formula; space group; system; method; result; lab value
Cd5HgS3Te3; P3m1, #156; -1% equibiaxial strain in (11-20); r²SCAN; "total energy per atom referenced to zero strain 1.418 meV/atom; average in-plane normal stress (+ tensile, − compressive) -0.652 GPa"; -
Y3Pd4; R-3, #148; +3% [0001] uniaxial strain; r²SCAN; "mean density of states in a window of roughly ±0.4 eV centred on E_F 0.497 states/eV per atom; total energy per atom referenced to zero strain 5.130 meV/atom; σ (uniaxial, tension positive) 2.622 GPa"; -
GeSb2S2Te2; R3m; -; rev-vdW-DF2; hole conductivity effective mass (directional harmonic mean) 0.467 m₀; -
Fe4Pd; I4/mmm, #139; at the lattice parameters of Fe4Ni; GGA-PBEsol; "mean density of states in a window of roughly ±0.2 eV centred on E_F 0.929 states/eV per atom; spin polarization around the Fermi energy -4.83 %; largest local magnetic moment (spin contribution) 2.528 Bohr magnetons"; -
Fe3CoPt4Ni4; Pmm2, #25; -; GGA-PBE; volume 13 Å³/atom; -
SnZnO2; P4mm, #99; at a pressure of 6 GPa; GLLB-SC; average electron effective mass 0.43 m₀; -
Cd3ZnS3Se; Pm, #6; +0.75% [010] uniaxial strain; r²SCAN; "hole conductivity effective mass (directional harmonic mean) 0.390 m₀; total energy per atom referenced to zero strain 0.192 meV/atom; σ (uniaxial, tension positive) 0.404 GPa"; -
h-BN; P63/mmc, #194; -; DFT-LDA; volume 9 Å³/atom; volume = 9.04 Å³/atom (diffraction)